Computed values

Compound	Symmetry	System	Theory	Remark	Result	measured
hexagonal cesium silver oxide (Cs3AgO)	P6_3/mmc	-	EV93	-	theoretical band gap 1.72 eV	-
rhombohedral vanadium indium oxide (V3InO6)	R3	-	HISS	-	volume 10.6 Å³/atom	-
chalcopyrite AgInS2	I-42d	-1.5% biaxial strain in the (001) plane	PET-OMat-S (machine-learned potential)	-	energy relative to the unstrained cell 1.572 meV/atom; mean in-plane stress, positive in tension -0.662 GPa	-
tetragonal mercury zinc selenide (HgZnSe2)	I-42d	-	WC	doubtful: it includes the strain energy of another functional's geometry	formation energy -0.42 eV/atom	-
rhombohedral zinc cyanamide	R-3m	-	r2SCAN	-	mean lattice thermal conductivity at 300 K 5.256 W/(m K); mean lattice thermal conductivity at 300 K with a single isotope of each element 5.290 W/(m K)	-
tetragonal Ga2GeTe	I-42d	-	PET-OMat-S (machine-learned potential)	-	formation energy -0.19 eV/atom	-
CsPbCO3F	P-6m2	-	DD-r2SCANH	-	theoretical band gap 6.18 eV	optical gap = 4.15 eV (at an unstated temperature, by UV-visible diffuse reflectance)
orthorhombic potassium indium sulfide (KInS)	Pnma	-	HSE06	-	lowest optical phonon at the zone centre (negative if imaginary) -130.7 cm⁻¹	-
rhombohedral Ba2AgCu intermetallic	R3m	-	BEEF-vdW	without LO-TO splitting	highest zone-center phonon frequency 130 cm-1	-
Cd4HgS3Te2	R3m	-	PBEsol	without LO-TO splitting	highest zone-center phonon frequency 284 cm-1	-
orthorhombic TaPd2 intermetallic	Immm	-	r2SCAN+rVV10+SOC	-	volume 15.4 Å³/atom	volume = 15.36 Å³/atom (diffraction)
triclinic InSb2Te	P-1	-0.5% (010) biaxial strain	PBEsol	-	energy relative to the unstrained cell 0.438 meV/atom; mean in-plane stress, positive in tension -0.472 GPa	-
Ir3PtCu4	P4/mmm	-	PET-OMAD-S (machine-learned potential)	-	shear modulus (Hill average) 80.38 GPa; Young's modulus (Hill average) 215.5 GPa; elastic constant C11 355.4 GPa; elastic constant C12 196.7 GPa; elastic constant C13 175.8 GPa; elastic constant C33 257.7 GPa	-
cubic Na8Se3S	Pm-3m	-	PBEsol	-	density 2.507 g/cm³; mean distance to the nearest neighbour 2.869 Å; lattice constant a 6.694 Å; mean distance from S to its 8 nearest neighbours 2.855 Å; mean distance from Se to its 8 nearest neighbours 2.914 Å	-
VMo2Mn	F-43m	-	MACE-MPA-0 (machine-learned potential)	-	formation energy -0.06 eV/atom	-
TaAlSi	Fdd2	-	HSE06	-	formation energy -0.43 eV/atom	-
tetragonal iridium platinum germanide (IrPtGe4)	P4/mmm	-	PBEsol	without LO-TO splitting	highest zone-center phonon frequency 227 cm-1	-
tetragonal Pb2GeSn	P-4m2	-	PBEsol	-	formation energy 0.25 eV/atom	-
hexagonal BeZn2STe2	P6_3mc	-	r2SCAN	-	lattice constant a 4.045 Å; lattice constant c 19.93 Å; density 5.020 g/cm³; mean distance to the nearest neighbour 2.377 Å	-
TiAgF6	P-1	+1.5% biaxial strain in the (001) plane, other dimensions held	HSE06	without LO-TO splitting	highest zone-center phonon frequency 659 cm-1	-
hcp copper	-	-	GFN1-xTB (tight binding)	-	volume 14.0 Å³/atom	Cu (Fm-3m): volume = 11.50 Å³/atom (diffraction)
TiVGe	P4/nmm	+3.6% shear strain between [001] and [110]	PET-MAD-S 1.6 (machine-learned potential)	-	energy relative to the unstrained cell 4.381 meV/atom; shear stress 2.619 GPa	-
K2GaH5	P4/mmm	-	GW (G0W0@HSE06)	-	theoretical band gap 3.47 eV	-
orthorhombic copper metasilicate	Pmma	+0.5% (001) biaxial strain	r2SCAN+rVV10	not the ground state	largest spin moment on one atom 0.696 μB	-